First-principles data

Crystal & Symmetry & Case & Method & Remark & Result & lab value \\
\hline
Hf7NbC2N2 & Pmm2 & - & SCAN & doubtful: it includes the strain energy of another functional's geometry & E$_f$ -1.0 eV per atom & - \\
Mn5Co3PtNi & P4mm & - & MACE-MPA-0 (machine-learned potential) & - & atomic volume 13 Å^3/atom & - \\
Sc$_2$PSe & No. 59 & +1.5% isotropic strain within the (001) plane & r2SCAN meta-GGA & - & unit-cell edge length a 3.854 angstrom; unit-cell edge length b 5.446 angstrom; unit-cell parameter c 7.633 angstrom; ρ$_{calc}$ 4.143 g/cm3; nearest-neighbor distance averaged over all atoms 2.632 angstrom; shortest P nearest-neighbour distance 2.586 angstrom & - \\
GaTaO$_2$ & No. 166 & - & SG4 & - & near-Fermi-level density of states (DOS, window half-width ≈ 0.2 eV) 0.310 states/eV per atom; mean Fermi velocity ⟨v$_F$⟩ 6.952 10⁵ m/s & - \\
MgTe2O5 & C2/c & - & DFT (PBEsol) & - & orientationally averaged effective hole mass (harmonic average) 2.542 m_e & - \\
NiAg$_2$GeSe$_4$ & No. 82 & without spin polarization & HSE06 hybrid DFT & - & atomic volume 24 Å^3/atom & - \\
SBN50 & No. 10 & - & DFT (PBEsol) & - & calculated band gap 2.6 eV & Sr0.5Ba0.5Nb2O6 (tetragonal tungsten bronze, P4bm): band gap 3.26 eV (ceramic, spectroscopic ellipsometry) \\
CuAuY$_2$ & No. 225 & - & DFT (PBEsol) & - & near-Fermi-level density of states (DOS, window half-width ≈ 0.2 eV) 0.559 states/eV per atom; mean Fermi velocity ⟨v$_F$⟩ 4.393 10⁵ m/s; polycrystalline shear modulus in the Voigt-Reuss-Hill approximation 35.84 GPa; Hill-averaged Young's modulus 94.74 GPa; elastic constant C$_{11}$ 130.7 GPa; elastic constant C$_{12}$ 67.51 GPa & - \\